{"compound": "Al3 Mo1 Nb1 Ti3", "space_group": "P4mm", "method": "SevenNet-l3i5 (machine-learned potential)", "remark": "doubtful: it relaxed to a cell whose proportions differ from the given one's by over 8%", "lowest optical-branch frequency at the BZ center (negative for an imaginary mode) [cm^-1]": 122.9}
{"compound": "BaZrF6", "space_group": "Cmme", "system": "-1.5% biaxial strain in the (001) plane", "method": "DFT-PBEsol", "elastic strain energy [meV atom⁻¹]": 2.424, "average in-plane stress (tensile positive) [GPa]": -1.716}
{"compound": "Li2Lu2STe3", "space_group": "C2", "method": "DD-r2SCANH", "calculated band gap Eg [eV]": 3.49}
{"compound": "Cr1 Hf1 N3 Nb1", "space_group": "Imm2", "method": "DFT-r2SCAN", "volume [Å³ per atom]": 10.6}
{"compound": "Te1 Zr5", "space_group": "C2/m", "method": "DFT-r2SCAN", "ΔHf [eV per atom]": -0.27}
{"compound": "La2GaFeO6", "space_group": "R-3", "method": "SevenNet-l3i5 (machine-learned potential)", "remark": "not the ground state; without LO-TO splitting", "highest optical phonon frequency at Γ [cm^-1]": 633}
{"compound": "Si1 Sn5", "space_group": "P-62m", "method": "DFT-PBEsol", "remark": "doubtful", "density of states within about 0.2 eV of the Fermi energy [states/eV per atom]": 0.480, "direction-averaged ωp [eV]": 10.20, "ωp ∥ c [eV]": 10.27}
{"compound": "Al1 Co4 Si3", "space_group": "Im-3m", "method": "DFT (LDA)", "density of states within about 0.4 eV of the Fermi energy [states/eV per atom]": 0.674, "near-EF spin polarization [%]": -21.29, "highest spin moment of any atom [Bohr magnetons]": 0.477}
{"compound": "As1 Ga3 Sb2", "space_group": "Imm2", "system": "on the lattice of In3AsSb2", "method": "DFT-HSE06", "calculated band gap Eg [eV]": 0.00}
{"compound": "Li1 Nb1 O6 Sc2", "space_group": "R3", "method": "DFT-PBEsol", "static relative permittivity": 21.0}
{"compound": "Cu1 Sn1 Y2", "space_group": "P4/mmm", "system": "on the lattice of Y2AgSn", "method": "DFT-r2SCAN", "remark": "without LO-TO splitting", "highest optical phonon frequency at Γ [cm^-1]": 181}
{"compound": "InGaOSe2", "space_group": "Cc", "method": "DFT-PBEsol", "conduction-band effective mass [m_0]": 0.23}
{"compound": "zinc-blende AlAs", "space_group": "F-43m", "system": "+0.75% biaxial strain in the (001) plane", "method": "DFT-r2SCAN", "volume [Å³ per atom]": 23.0, "observed": "unstrained AlAs (F-43m): volume 22.67 Å³/atom (diffraction)"}
{"compound": "Ga1 In1 N1 Sb1", "space_group": "Pm", "system": "on the lattice of InGaNAs", "method": "HISS", "density of states within about 0.2 eV of the Fermi energy [states/eV per atom]": 0.210}
{"compound": "MgLaZn2Ga", "space_group": "I-4m2", "method": "DFT-HSE06", "density of states within about 0.2 eV of the Fermi energy [states/eV per atom]": 0.442}
{"compound": "Cu1 In1 O2", "space_group": "Pna21", "method": "DFT-HSE06", "calculated Eg (direct) [eV]": 0.975}
{"compound": "Ca2 Na1 O1 Sb1", "space_group": "P4/mmm", "method": "MACE-MPA-0+D3(BJ) (machine-learned potential)", "ΔHf [eV per atom]": -1.80}
{"compound": "BaPdTe", "space_group": "P-6m2", "method": "DFT-PBEsol", "compression modulus [GPa]": 58}
{"compound": "Ga2InN2As", "space_group": "P3m1", "method": "PET-MAD-S 1.6 (machine-learned potential)", "ΔHf [eV per atom]": -0.16}
{"compound": "Pt1 Ru1", "space_group": "P4/mmm", "system": "+1.8% shear strain between [100] and [001]", "method": "DFT-r2SCAN", "remark": "without LO-TO splitting", "highest optical phonon frequency at Γ [cm^-1]": 207}
{"compound": "Al5 As1 P3 Sb1", "space_group": "R3m", "method": "DFT-r2SCAN", "mass density [g/cm³]": 3.116, "average nearest-neighbor distance [Å]": 2.412, "unit cell dimension a [Å]": 3.995, "lattice parameter c [Å]": 49.12, "average of the 4 shortest interatomic distances from the Al site [Å]": 2.452}
{"compound": "Ga1 In1 Sb2 Se2", "space_group": "Pm", "method": "PET-OMAD-S+D3(BJ) (machine-learned potential)", "Γ-point frequency of the computational cell's topmost phonon branch [cm^-1]": 247.4, "energy of mixing ΔE_mix (reference states: InSbSe and GaSbSe, both in space group Pm) [meV atom⁻¹]": 7.593}
{"compound": "Rb2TlInO4", "space_group": "P2/m", "method": "r2SCAN+D3(BJ)-ATM", "ΔHf [eV per atom]": -1.47}
{"compound": "BaSr2CaS4", "space_group": "P2/m", "method": "DFT-r2SCAN", "remark": "doubtful", "conduction-band effective mass [m_0]": 0.43}
{"compound": "Al1 Sb3 Ti2", "space_group": "P-4m2", "method": "optB88-vdW", "density of states within about 0.2 eV of the Fermi energy [states/eV per atom]": 0.518}
{"compound": "Pd1 Pt2 Sb2", "space_group": "R-3m", "system": "-1% uniaxial strain along [1-100]", "method": "DFT-r2SCAN", "volume [Å³ per atom]": 19.9}
{"compound": "Ir2Rh3Al5", "space_group": "P4/mmm", "method": "DFT-r2SCAN", "ΔHf [eV per atom]": -1.12}
{"compound": "La2 Sb1 Te1", "space_group": "R-3m", "method": "DFT-r2SCAN", "remark": "without LO-TO splitting", "highest optical phonon frequency at Γ [cm^-1]": 146}
{"compound": "TiNbSe4", "space_group": "P2/m", "system": "+2% biaxial strain in the (001) plane", "method": "GFN1-xTB (tight binding)", "remark": "doubtful: it relaxed to a cell whose proportions differ from the given one's by over 8%; without LO-TO splitting", "highest optical phonon frequency at Γ [cm^-1]": 275}
{"compound": "Pd5Sn", "space_group": "R32", "method": "DFT-PBEsol", "remark": "without LO-TO splitting", "highest optical phonon frequency at Γ [cm^-1]": 211}
{"compound": "Ag3 Na1 Se4 Zr1", "space_group": "P-43m", "method": "SCAN", "ΔHf [eV per atom]": -0.79}
{"compound": "As1 K1 Zn1", "space_group": "P63/mmc", "method": "PET-OMat-S (machine-learned potential)", "ΔHf [eV per atom]": -0.47}